Experimentally, Hg2GeTe4 (I-4) has a hole mass of 0.21 m_e (polycrystal, 323 K, density-of-states mass from Seebeck and Hall data). When Hg2GeTe4 (space group Fmm2) is calculated with AM05, the hole mass (harmonic mean over directions) is 0.178 m_e.
We ran PBEsol on LiNbFeSn (space group F-43m) and found that its hole mass (harmonic mean over directions) is 0.891 m_e, its shear modulus (Hill average) is 80.89 GPa, its Young's modulus (Hill average) is 207.1 GPa, its elastic constant C11 is 259.7 GPa and its elastic constant C12 is 105.8 GPa.
When SrSn2Te3 (space group Immm) is calculated with PBEsol, the hole mass (harmonic mean over directions) is 0.124 m_e, the shear modulus (Hill average) is 22.26 GPa, the Young's modulus (Hill average) is 56.84 GPa, the Poisson's ratio (Hill average) is 0.277 and the longitudinal speed of sound in a polycrystal is 3.489 km/s.
When Mg2Cd4Te3Se3 (space group P1) is calculated with HSE06, the hole mass (harmonic mean over directions) is 0.364 m_e and the energy of mixing from MgCd2Te3 and MgCd2Se3 in the Cc structure is 10.29 meV/atom.
We ran r2SCAN on ordered Ba0.5Sr1.5CuAsO (space group Pm) and found that its hole mass (harmonic mean over directions) is 0.338 m_e, its shear modulus (Hill average) is 36.05 GPa, its Young's modulus (Hill average) is 89.96 GPa, its energy of mixing from Ba2CuAsO and Sr2CuAsO in the P21/m structure is 18.32 meV/atom, its Poisson's ratio (Hill average) is 0.248 and its longitudinal speed of sound in a polycrystal is 4.486 km/s.
When Tl5F3Br2 (space group C2/m) is calculated with PBEsol, the hole mass (harmonic mean over directions) is 0.762 m_e, the shear modulus (Hill average) is 4.42 GPa, the Young's modulus (Hill average) is 11.98 GPa, the Poisson's ratio (Hill average) is 0.356 and the longitudinal speed of sound in a polycrystal is 1.636 km/s.
When InGa5PAs5 (space group Cm) is calculated with TPSS, the hole mass (harmonic mean over directions) is 0.098 m_e.
When RbLiZnS2 (space group I-4m2) is calculated with HSE06 (remark: doubtful), the hole mass (harmonic mean over directions) is 0.860 m_e.
When CsRbPdSe2 (space group C2/m) is calculated with PBEsol, the hole mass (harmonic mean over directions) is 1.142 m_e, the shear modulus (Hill average) is 12.25 GPa, the Young's modulus (Hill average) is 32.22 GPa, the highest zone-centre vibration of the computed cell is 233.4 cm⁻¹, the energy of mixing from Rb2PdSe2 and Cs2PdSe2 in the Immm structure is 4.923 meV/atom and the Poisson's ratio (Hill average) is 0.315.
When Cs2ZnSi (space group Cmcm) is calculated with r2SCAN+SOC, the hole mass (harmonic mean over directions) is 0.627 m_e.
We ran PBEsol+D3(BJ) on Ga2Se3 (space group C2/m) and found that its hole mass (harmonic mean over directions) is 0.554 m_e.
When Pd3V2S8 (space group P-3m1) is calculated with rVV10, the hole mass (harmonic mean over directions) is 1.108 m_e, the shear modulus (Hill average) is 8.36 GPa, the Young's modulus (Hill average) is 21.92 GPa, the elastic constant C11 is 31.14 GPa and the elastic constant C12 is 14.92 GPa.
When a sheet of InPbClI2 (space group Cmcm) (3 layers thick) is calculated with r2SCAN+rVV10, the hole mass (harmonic mean over directions) is 0.864 m_e.
We ran HSE06 on BeZn3S4 (space group P-43m) and found that its hole mass (harmonic mean over directions) is 0.468 m_e.
When Al3GaS4I4 (space group Cm) is calculated with rVV10, the hole mass (harmonic mean over directions) is 0.782 m_e, the shear modulus (Hill average) is 12.82 GPa, the Young's modulus (Hill average) is 31.99 GPa, the highest zone-centre vibration of the computed cell is 413.7 cm⁻¹, the energy of mixing from GaSI and AlSI in the Pmn21 structure is 0.661 meV/atom and the Poisson's ratio (Hill average) is 0.248.
We ran PBEsol on ordered Mg0.5Hg0.25Zn0.25Se (space group I-42m) and found that its hole mass (harmonic mean over directions) is 0.278 m_e, its shear modulus (Hill average) is 17.16 GPa, its Young's modulus (Hill average) is 46.47 GPa, its elastic constant C11 is 67.30 GPa and its elastic constant C12 is 47.40 GPa.